Computed values

Within DFT-HSE06, YGa₃ (Pm3̄m, cubic) is found to have a formation energy per atom of -0.57 eV/atom.

NbV2C (Cmcm) was studied in vdW-DF3-opt2, where its mean atomic volume equals 11.8 Å³/atom.

Within MACE-MPA-0 (machine-learned potential), vacancy-ordered double perovskite Cs₂RuBr₆ is found to have a mean atomic volume of 37.0 Å³/atom.

Within rVV10, VClBr₃ (Pmn2₁, orthorhombic) is found to have a formation energy per atom of -1.15 eV/atom.

Sr₂PN (Cm, monoclinic) was studied in DFT-r2SCAN, where its volumetric mass density equals 3.414 g cm⁻³, its mean NN distance equals 2.404 Å, its lattice parameter along the a axis equals 15.30 Å, its unit cell dimension b equals 3.842 Å, its unit-cell edge length c equals 7.309 Å and its conventional-cell β equals 94.31 degrees.

Within MACE-MPA-0 (machine-learned potential), pyrite-type magnesium peroxide (+3% [001] uniaxial strain) is found to have a strain-induced change in total energy of 4.003 meV atom⁻¹ and a longitudinal stress in uniaxial tension (+) or compression (−) of 4.349 GPa.

SiSe₂ (silicon diselenide) (Pa3̄, cubic) was studied in DFT (LDA) (remark: doubtful: it includes the strain energy of another functional's geometry), where its relative energy E_rel (reference: I4̄2d structure) equals 329.9 meV atom⁻¹.

Within CHGNet 0.3.0 (machine-learned potential), BeZnSe₂ (P4̄m2, tetragonal) (-1% [001] uniaxial strain) is found to have a strain-induced change in total energy of 0.337 meV atom⁻¹ and a longitudinal stress in uniaxial tension (+) or compression (−) of -0.557 GPa.

Within DFT-HSE06, Na4HClBr2 (P2/m) is found to have a calculated direct band gap of 4.913 eV.

K₂TeBr₄ (I4/mmm, tetragonal) was studied in DFT (LDA), where its calculated band gap Eg equals 1.41 eV.

Ge₅SSe₃Te (R3m, rhombohedral) was studied in DFT (LDA), where its hole effective mass (harmonic mean over directions) equals 0.188 m_e.

Bi₂TeSe₂ (C2/m, monoclinic) was studied in BEEF-vdW, where its calculated band gap Eg equals 0.59 eV. In experiments on Bi2TeSe2 (alloy, R-3m), the band gap is 0.25 eV (ARPES at 10-80 K).